DFT results

According to Boltzmann equation in r2SCAN, with Se's mass set to 127.6, orthorhombic Al4CuAs3TeSe [Imm2, no. 44] (temperature: 300, mass of: Se, mass: 127.6) has a share of the lattice thermal conductivity that is tunnelling between modes at 300 K by the Boltzmann equation in r2SCAN, with one element's mass changed of 0.73 %, a share of the heat-carrying phonons' scattering that is by four-phonon collisions at 300 K by the Boltzmann equation in r2SCAN, with one element's mass changed of 16.9 %, a free path beyond which half of the heat is carried at 300 K by the Boltzmann equation in r2SCAN, with one element's mass changed of 67.5 nm, a lattice thermal conductivity along a at 300 K by the Boltzmann equation in r2SCAN, with one element's mass changed of 14.45 W/(m K), a lattice thermal conductivity along b at 300 K by the Boltzmann equation in r2SCAN, with one element's mass changed of 14.87 W/(m K) and a lattice thermal conductivity along c at 300 K by the Boltzmann equation in r2SCAN, with one element's mass changed of 5.63 W/(m K).
At the Boltzmann equation in the hybrid HSE06 level, Al2SiO5 [I41/amd] (temperature: 300) shows a mean lattice thermal conductivity at 300 K by the Boltzmann equation in HSE06 of 18.12 W/(m K), a lattice thermal conductivity in HSE06 at 300 K in the worst direction of 9.10 W/(m K), a ratio of the best direction's lattice thermal conductivity to the worst's at 300 K by the Boltzmann equation in HSE06 of 2.48, a mean width of the phonons, as a share of their frequency, at 300 K by the Boltzmann equation in HSE06 of 1.64 % and a share of the lattice thermal conductivity that is tunnelling between modes at 300 K by the Boltzmann equation in HSE06 of 5.58 %. As measured, Al2SiO5 (sillimanite, Pnma) has a thermal conductivity of 9.08 W/(m K) (298 K, natural).
According to r2SCAN+U, NbMoO4 [P-421m] has a calculated Kane energy of the transition across the least direct gap of 0.03 eV, a calculated height of the onset of absorption above the band gap of 0.06 eV, a birefringence at 589 nm of 0.453 and a refractive index at 589 nm of 2.96.
According to DD-r2SCANH with spin-orbit coupling, orthorhombic Be2GeS4 [Pmn21, no. 31] has an excess of the least direct gap over the band gap by DD-r2SCANH of 0.24 eV.
According to r2SCAN+rVV10, rhombohedral lithium vanadium disulfide (LiVS2) [R-3m, no. 166] (remark: the magnetic order is undecided) has a net moment of 0.00 μB per atom.
At the r2SCAN+rVV10 level, the (02-21) surface of TlHg3Cd3GeAs3Se12 [R3] shows a surface energy of 0.45 J/m².
At the r2SCAN+rVV10 level, cubic PtBiSe [P213, no. 198] shows a volume of 22.6 Å³ per atom.
At the r2SCAN level, Ruddlesden-Popper Al2La2SrO7 (temperature: 300) shows a lattice thermal conductivity in its best direction at 300 K by the Boltzmann equation in r2SCAN of 9.28 W/(m K), a mean lattice thermal conductivity with one isotope of each element at 300 K by the Boltzmann equation in r2SCAN of 8.43 W/(m K), a share of the heat-carrying phonons' scattering that is by four-phonon collisions at 300 K by the Boltzmann equation in r2SCAN of 11.4 %, a free path beyond which half of the heat is carried at 300 K by the Boltzmann equation in r2SCAN of 20.4 nm, a lattice thermal conductivity along a at 300 K by the Boltzmann equation in r2SCAN of 9.28 W/(m K) and a lattice thermal conductivity along b at 300 K by the Boltzmann equation in r2SCAN of 9.28 W/(m K).
According to r2SCAN+rVV10, orthorhombic NdAsSe [Pnma, no. 62] has a volume of 24.1 Å³ per atom.
According to r2SCAN, orthorhombic CrBeLuO4 [Pnma, no. 62] has a net moment of 0.00 μB per atom.
According to the bands' velocities (r2SCAN, with PBEsol's spin-orbit correction), rhombohedral Pt3B2 [R-3c, no. 167] (spin-orbit: if heavy) has a plasma energy in r2SCAN of 4.75 eV.
At the HSE06 level, trigonal diantimony triselenide (Sb2Se3) [P-3m1, no. 164] shows a calculated band gap of 0.43 eV. In experiments on Sb2Se3 (phase not stated), the band gap is 1.2 eV (direct, approximate value).
At the r2SCAN level, the (10-1) surface of monoclinic titanium(IV) oxide (TiO2) [C2/m, no. 12] shows a surface energy of 0.36 J/m². Experiment gives TiO2 (rutile, P42/mnm) a mean surface energy of 2.2 J/m² (anhydrous surface).
At the HSE06 level, β-InSe [P63/mmc] shows an assured density-of-states mass of the holes in HSE06 of 0.62 mₑ.
At the r2SCAN level, rhombohedral Al3Cu2Se [R-3m, no. 166] shows a net moment of 0.00 μB per atom.
At the r2SCAN level, trigonal MgAs2O6 [P-31m, no. 162] shows a net moment of 0.00 μB per atom.
According to r2SCAN, orthorhombic lithium chromite (LiCrO2) [Pnma, no. 62] has a volume of 8.4 Å³ per atom. As measured, LiCrO2 (R-3m) has a volume of 8.76 Å³/atom (diffraction).
According to HSE06 with spin-orbit coupling where it matters, at 300 K, RuBe3AlB [R3m] has a density-of-states mass of the electrons in HSE06 of 0.63 mₑ.
At the r2SCAN level, tetragonal GaY5Se4 [I4/m, no. 87] (spin-orbit: if heavy) shows a resistivity at 300 K of a square wire 8 nm wide in r2SCAN, with any correction for spin-orbit coupling of 40.1 μΩ cm.
At the r2SCAN level, NiCuAl3 [P3m1] shows a bulk modulus of 132 GPa.
At the AMSET without the carriers' screening of phonons (r2SCAN's bands fitted to HSE06's, with spin-orbit coupling) level, AgInTe2 [I-42d] shows a mobility of holes at 300 K by AMSET of 115 cm²/(V s), a peak power factor with holes at 300 K by AMSET of 10.1 μW/(cm K²), a Seebeck coefficient with 10¹⁹ holes per cm³ at 300 K by AMSET of 253 μV/K, a peak figure of merit with holes at 300 K for an assumed lattice of 0.24, a mobility of holes at 300 K by AMSET along the second-best axis of 103 cm²/(V s) and a rate at which polar phonons scatter holes in the pure crystal at 300 K of 31.7 per ps. In experiments on it, the hole mobility is 5.83 cm²/(V s) (polycrystal, 96% dense, 5.2e+16 carriers per cm³, 295 K, Hall mobility, Hall effect).
According to Boltzmann transport at a constant relaxation time (r2SCAN's bands fitted to HSE06's, with spin-orbit coupling), As4S3 [R3m] (temperature: 600, bands: hse06, doping: 21) has a Seebeck coefficient with 10²¹ holes per cm³ at 600 K from the bands alone of 140 μV/K, a conductivity mass with 10²¹ holes per cm³ at 600 K of 1.72 mₑ, a complexity factor with 10²¹ holes per cm³ at 600 K of 2.1, a peak power factor with holes at 600 K for 10 fs of 33.6 μW/(cm K²), a peak power factor with holes at 600 K for 10 fs along the best axis of 41.6 μW/(cm K²) and a ratio of the best axis's peak power factor with holes at 600 K to the worst axis's at that doping of 2.4.
According to r2SCAN+rVV10, NbS2 [C2/m] has a density of 4.45 g/cm³, an energy above competing phases of 42 meV/atom, a cohesive energy of 5.47 eV/atom and a states at Fermi level of 0.47 per eV per atom. Experimentally, NbS2 (phase not stated) has a cohesive energy of 5.68 eV per atom. Experimentally, NbS2 (rhombohedral, R3m) has a density of 4.4 g/cm³ (298 K).
According to r2SCAN, orthorhombic SnCs2Br2F2 [Pnma, no. 62] has an energy of formation of -2.19 eV per atom.
According to r2SCAN+rVV10, BiSiTe3 [R-3] has a volume of 33.6 Å³ per atom.
According to r2SCAN, orthorhombic Mn6Cu2LiTe9 [Pmmn, no. 59] has an energy of formation of -0.45 eV per atom.
According to a calculation of effective masses (r2SCAN on HSE06's structure, without spin-orbit coupling), orthorhombic magnesium selenate (MgSeO4) [Imma, no. 74] has a density-of-states mass of the electrons of 0.51 mₑ, a density-of-states mass of the holes of 6.49 mₑ, a mean hole mass of 2.88 mₑ, an electrons' least distance to the next band, among the states near their edge of 0.73 eV, an electron mass in the lightest direction of 0.39 mₑ and an electron mass in the heaviest direction of 0.61 mₑ.
At the r2SCAN level, tetragonal Sn3Mn8Ca4Na4Sb5 [P4mm, no. 99] shows a density of 4.64 g/cm³, an energy above competing phases of 22 meV/atom, a cohesive energy of 3.08 eV/atom and a states at Fermi level of 0.32 per eV per atom.
According to r2SCAN, monoclinic Ba2HgB2O6 [C2/c, no. 15] has a volume of 18.9 Å³ per atom.
According to Boltzmann equation in PET-MAD, on a structure that the potential relaxed and DFT didn't, with N's mass set to 1, wurtzite indium mononitride [P63mc, no. 186] (temperature: 300, mass of: N, mass: 1.0) has a mean width of the phonons, as a share of their frequency, at 300 K by the Boltzmann equation in a learned potential, with one element's mass changed of 0.24 %, a share of the lattice thermal conductivity that is tunnelling between modes at 300 K by the Boltzmann equation in a learned potential, with one element's mass changed of 0.06 %, a share of the heat-carrying phonons' scattering that is by four-phonon collisions at 300 K by the Boltzmann equation in a learned potential, with one element's mass changed of 4.2 % and a free path beyond which half of the heat is carried at 300 K by the Boltzmann equation in a learned potential, with one element's mass changed of 429.9 nm.
At the r2SCAN+rVV10 level, rhombohedral ordered Cs0.5Rb0.5CdBr3 [R32, no. 155] shows an energy of formation of -1.45 eV per atom.
At the HSE06 level, cubic Cu3Lu3Sb4 [I-43d, no. 220] shows a calculated least direct gap of 0.82 eV.